Computed values

| Crystal | Symmetry | Case | Method | Remark | Result | measured |
|---|---|---|---|---|---|---|
| Cu2ZnSnSe2S2 | P-421m, no. 113 | 2:2 superlattice | DFT-r2SCAN | doubtful: the gap is so narrow that the bands may be crossed or inverted | calculated band gap Eg 0.09 eV | - |
| Ag5In | P4/mmm, no. 123 | - | OFR2 | - | ΔHf 0.01 eV atom⁻¹ | - |
| Mg2Sn3PbAs4 | Pm, no. 6 | - | DFT-HSE06 | - | calculated band gap Eg 0.00 eV | - |
| Pb3SnO6 | R-3, no. 148 | - | AM05 | doubtful: it includes the strain energy of another functional's geometry | ΔHf -1.13 eV atom⁻¹ | - |
| gupeiite (triiron silicide) | - | - | MVS | - | DOS within ~0.2 eV of EF 0.749 states/eV per atom; average electron speed at the Fermi level 3.979 10⁵ m/s; spin polarization near the Fermi level -53.49 %; max. atomic spin moment ms 2.718 μ_B | ordered moment = 1.35 μB (DO3 ordered, for Fe, polarized neutron diffraction) |
| Mn4CP | I422, no. 97 | with the lattice vectors of Mn4BC | DFT-r2SCAN | - | average distance from each atom to its closest neighbor 2.103 Å; P-site bond length averaged over the 10 nearest neighbours 2.111 Å | - |
| Cu2Tl2STe3 | C2, no. 5 | - | DFT-PBEsol | without LO-TO splitting | highest-frequency Γ mode without LO–TO splitting 305 cm-1 | - |
| Cu2HgSiSTe2Se | Cm | - | WC | doubtful: the gap is so narrow that the bands may be crossed or inverted | calculated band gap Eg 0.08 eV | - |
| HfCr5Ga2 | P-4m2, no. 115 | - | DFT (LDA) | - | ΔHf 0.02 eV atom⁻¹ | - |
| La4N2S3 | C2/c | -3% uniaxial strain along [010] | PET-MAD-S 1.6 (machine-learned potential) | - | volume 23.5 Å^3/atom | - |
| Ta2CrRu | P4/mmm, no. 123 | - | SevenNet-0 (machine-learned potential) | - | bulk elastic modulus 257 GPa | - |
| Ta2AgAl5 | P4/mmm, no. 123 | - | DFT (LDA) | doubtful: it includes the strain energy of another functional's geometry | ΔHf -0.11 eV atom⁻¹ | - |
| Mg2Hg2Se3Te | P3m1 | +1% biaxial strain in the (0001) plane | SevenNet-l3i5+D3(BJ) (machine-learned potential) | - | lowest optical-branch frequency at the BZ center (negative for an imaginary mode) 18.23 cm-1 | - |
| ordered Si0.125Ge0.875 | P-4m2, no. 115 | under an applied pressure of 8 GPa | GFN1-xTB (tight binding) | without LO-TO splitting | highest-frequency Γ mode without LO–TO splitting 375 cm-1 | - |
| Nb4GaGeC2 | P-6m2, no. 187 | - | DFT (LDA) | - | DOS within ~0.2 eV of EF 0.401 states/eV per atom | - |
| Rb3TeO3F3 | R3, no. 146 | - | DFT-PBEsol | without LO-TO splitting | highest-frequency Γ mode without LO–TO splitting 752 cm-1 | - |